Within MACE-MPA-0 (machine-learned potential), trigonal CdScCsBr6 (space group P312) is found to have a lowest optical phonon at the zone centre (negative if imaginary) of 34.31 cm⁻¹. Measurements on LiO2Cl (P42/ncm) find a volume of 14.35 Å³/atom (293 K, diffraction). Within MACE-MPA-0 (machine-learned potential), monoclinic LiO2Cl (space group C2/c) is found to have a volume of 13 Å³ per atom. Within r2SCAN, tetragonal Rh2Sc2TeS (space group P-4m2) is found to have a highest zone-centre vibration of the computed cell of 284.0 cm⁻¹ and an energy of mixing from ScRhTe and ScRhS in the F-43m structure of 49.15 meV/atom. SrYAuS3 (space group Cmcm) was studied in r2SCAN, where its hole mass (harmonic mean over directions) equals 0.627 m_e. Within HSE12s+SOC, tetragonal GaAu2Y3 (space group P4/mmm) (uniaxial strain ∥ [100]: -0.75%) is found to have a calculated band gap of 0.0 eV. Within SevenNet-0+D3(BJ) (machine-learned potential), trigonal Zn2OCl2 (space group P-3m1) is found to have an elastic constant C11 of 95.83 GPa, an elastic constant C12 of 95.67 GPa, an elastic constant C13 of 19.51 GPa, an elastic constant C33 of 49.46 GPa and an elastic constant C44 of 12.70 GPa. Within AM05, Hf3TiRh4Bi4 (space group P-43m) (remark: doubtful) is found to have a mean electronic relative permittivity of 20.36 and a long-wavelength refractive index (mean over directions) of 4.512. orthorhombic lanthanum yttrium oxide (space group Pnma) was studied in DD-r2SCANH, where its calculated smallest direct gap equals 7.324 eV. rhombohedral RbCs2SbF6 (space group R3) was studied in r2SCAN, where its static dielectric constant equals 9. tetragonal Al4Ga3InSr2Ba2 (space group I4mm) ([110], [001] shear strain component = +4.5%) was studied in HSE06, where its calculated band gap equals 0.0 eV. Within PBEsol, rhombohedral SrRaSTe (space group R3m) (remark: without LO-TO splitting) is found to have a highest zone-center phonon frequency of 175 cm⁻¹. Within PBEsol, L21 InNi2Ti is found to have an elastic constant C44 of 74.22 GPa, a Poisson's ratio (Hill average) of 0.360, a longitudinal speed of sound in a polycrystal of 5.262 km/s, a transverse speed of sound in a polycrystal of 2.458 km/s and an elastic Debye temperature of 344.0 K. tetragonal BaKSF (space group P4/nmm) was studied in r2SCAN+D4, where its hole mass (harmonic mean over directions) equals 1.733 m_e. K2Rb2SSe (space group P4mm) was studied in LDA, where its formation energy equals -1.0 eV per atom. Within PBEsol+D3, monoclinic seleninyl fluoride (space group P21/m) (remark: doubtful: it relaxed to a cell whose proportions differ from the given one's by over 8%; without LO-TO splitting) is found to have a highest zone-center phonon frequency of 931 cm⁻¹. Within optB86b-vdW, monoclinic Ni6Rh3ScY2 (space group C2/m) (remark: doubtful: it includes the strain energy of another functional's geometry) is found to have a formation energy of -0.4 eV per atom. Within PBEsol, BaHgSe2 (space group Amm2) (remark: doubtful) is found to have a static dielectric constant of 15. orthorhombic Zn4Au3AgZr4 (space group Imm2) was studied in SevenNet-0 (machine-learned potential), where its bulk modulus equals 115 GPa. tetragonal CoRhW2 (space group I4/mmm) was studied in SOGGA, where its calculated band gap equals 0.0 eV. Within r2SCAN, trigonal SrGeSeO6 (space group P312) is found to have a volume of 13 Å³ per atom. orthorhombic magnesium cyanamide (space group Pnma) was studied in PBEsol, where its volume equals 10 Å³ per atom. Within LDA, tetragonal Tl2HSI (space group P4mm) is found to have a volume of 26 Å³ per atom. Within DD-RSH-CAM, monoclinic Pd2TlRbCs2S4 (space group Cm) ([001], [010] shear strain component = +1.12%) is found to have a calculated smallest direct gap of 2.833 eV. V2WSi2 (space group P4/mbm) was studied in rev-vdW-DF2 (remark: doubtful: it includes the strain energy of another functional's geometry), where its formation energy equals -0.3 eV per atom.